According to DFT-PBEsol, tetragonal AuAg2In (space group I-4m2) has a formation energy of -0.12 eV/atom. At the DFT (LDA) level, cubic Zn2VO4 (space group Fd-3m) (remark: doubtful: it includes the strain energy of another functional's geometry) shows a formation energy of -1.98 eV/atom. At the OFR2 level, cubic Y4O (space group Pm-3m) shows a formation energy of -1.12 eV/atom. At the DFT (r2SCAN) level, trigonal GaGeP (space group P3m1) shows a formation energy of -0.31 eV/atom. According to DFT (LDA), tetragonal Ca2Zn3La (space group P4/mmm) has a formation energy of -0.24 eV/atom. At the vdW-DF-C09 level, trigonal Ta4CN (space group P-3m1) shows a formation energy of -0.92 eV/atom. At the OFR2 level, chalcopyrite silver indium telluride shows a formation energy of -0.31 eV/atom. Measurements on it find a formation enthalpy of -115.1 kJ/mol (powder, 298 K, solid-state EMF at 420-489 K). At the DFT (LDA) level, MgZn2SeTe2 (space group P3m1) shows a formation energy of -0.59 eV/atom. At the vdW-DF3-opt1 level, orthorhombic Ca2Mg2AsTe2Cl (space group Imm2) shows a formation energy of -1.33 eV/atom. According to DFT (r2SCAN), hexagonal CaNi2Ga (space group P63/mmc) has a formation energy of -0.38 eV/atom. At the DFT (LDA) level, tetragonal MgTiGa2 (space group P4/mmm) shows a formation energy of -0.38 eV/atom. According to BEEF-vdW, BaVN3 (space group Cmcm) has a formation energy of -0.82 eV/atom. According to MACE-MPA-0 (machine-learned potential), tetragonal Ca3Ag2Ge (space group P4/mmm) has a formation energy of -0.41 eV/atom. According to hybrid DFT (HSE06), ScPt2Cu (space group I4/mmm) has a formation energy of -1.01 eV/atom. According to MACE-MPA-0 (machine-learned potential), tetragonal SrTiSb (space group I4/mmm) has a formation energy of -0.58 eV/atom. At the HSE06+D3(BJ) level, rhombohedral CdNS3 (space group R-3) shows a formation energy of 0.08 eV/atom.